We ran r2SCAN+D3(BJ)-ATM on KF (Fm-3m) (+1% uniaxial strain along [001]) (remark: doubtful) and found that its mh* (harmonic average over directions) is 2.861 m_e.
When unstrained AgCl (Fm-3m) is measured, the static permittivity is 12.3 (at 2 MHz). We ran DFT-PBEsol on rock-salt AgCl (Fm-3m) (under uniaxial strain of +1.5% in the [110] direction, other dimensions fixed) and found that its low-frequency dielectric constant is 13.0.
We ran DFT (LDA) on SrZrO3 (Pm-3m) (using the SrTiO3 cell parameters) and found that its electron effective mass m* is 0.42 m_e.
When Cd5HgS5Se (P3m1) (0.5 GPa) is calculated with DFT-PBE, the electron effective mass m* is 0.08 m_e.
We ran r2SCAN+rVV10 on SbSCl (Pnma) and found that its calculated lowest direct bandgap is 2.039 eV.
When Au5Pd3Sn8 (P-3m1) (+1.5% (0001) biaxial strain, out-of-plane dimension fixed) is calculated with WC, the DOS within ~0.4 eV of EF is 0.398 states/eV per atom.
We ran DFT-PBE on WTiCN (P-3m1) (-1.5% biaxial strain in the (0001) plane) (remark: doubtful: it includes the strain energy of another functional's geometry) and found that its strain-induced change in total energy is 18.14 meV/atom.
Experiment gives AlN (F-43m) a smallest direct gap of 5.93 eV (film, spectroscopic ellipsometry). We ran DFT-r2SCAN on AlN (P63/mmc) and found that its calculated lowest direct bandgap is 3.075 eV.
We ran r2SCAN+rVV10 on Sn2ScTaO6 (Pmm2) and found that its cell volume per atom is 13.6 Å^3/atom.
We ran DFT-PBE on ZrSiO (P4/nmm) and found that its DOS within ~0.2 eV of EF is 0.183 states/eV per atom, its isotropic shear modulus μ (Hill approximation) is 111.5 GPa, its Hill Young's modulus EH is 275.3 GPa, its C11 is 315.1 GPa, its C12 is 97.36 GPa and its C13 is 83.27 GPa.
When Ga5AlN2P4 (Cm) (-2% [010] uniaxial strain) is calculated with PBE+D4, the calculated electronic band gap is 0.19 eV.
We ran DFT-PBEsol on GeZrTi2O8 (Imm2) (on the lattice of HfZrTi2O8) and found that its electron effective mass m* is 0.81 m_e.
We ran DFT-PBEsol on LaSc3N4 (Cmmm) (P-1 ordered phase) (remark: doubtful: it includes the strain energy of another functional's geometry) and found that its energy difference ΔE with respect to the Cmmm ordered configuration is -0.001 meV/atom.
We ran DFT-PBEsol on Mg5ZnO6 (Cmmm) (5 GPa) and found that its electron effective mass m* is 0.33 m_e.
We ran DFT-PBE on V3C2F (P-4m2) (biaxial ε∥ = -2.4%, (001) plane) and found that its strain perpendicular to the (001) plane is 1.898 %.
We ran DFT-r2SCAN on LiVO3 (C2/c) and found that its calculated lowest unoccupied minus highest occupied band energy on the Brillouin-zone sampling grid (can exceed the band gap, 0 if smaller than 0.1 eV) is 3.12 eV.
We ran DFT-PBEsol on LaZn2 (P6/mmm) and found that its DOS within ~0.2 eV of EF is 0.788 states/eV per atom and its mean Fermi speed is 4.264 10⁵ m/s.
When CaSrSn2O6 (P4/mmm) (at 3 GPa) is calculated with AM05, the cell volume per atom is 13.3 Å^3/atom.
When LiRuCd2 (Fm-3m) is calculated with DFT-PBE, the mean nearest-neighbor separation is 2.813 Å, the unit-cell parameter a is 6.497 Å and the average nearest-neighbor distance at the 8-coordinate Cd site is 2.813 Å.
We ran DFT-PBE on BiSeCl (Pnma) and found that its cell volume per atom is 34.8 Å^3/atom.
In the lab, LaAlO3 (R-3c) shows a volume of 11.05 Å³/atom (diffraction). When rhombohedral LaAlO3 is calculated with DFT (LDA), the cell volume per atom is 10.6 Å^3/atom.
Experimentally, HfO2 (monoclinic, P21/c) at ambient pressure has a smallest direct gap of 5.61 eV (powder, 300 K, diffuse reflectance). When HfO2 (P42/nmc) (at 4 GPa) is calculated with DFT-PBE, the calculated lowest direct bandgap is 4.765 eV.
We ran DFT-PBEsol on matlockite-type BaFI (P4/nmm) (+1.6% uniaxial strain along [100]) and found that its mh* (harmonic average over directions) is 0.877 m_e, its strain-induced change in total energy is 0.783 meV/atom and its uniaxial normal stress (compression negative) is 0.609 GPa.
We ran DFT-PBEsol on TaGe2Sb (R3m) and found that its cell volume per atom is 20.2 Å^3/atom.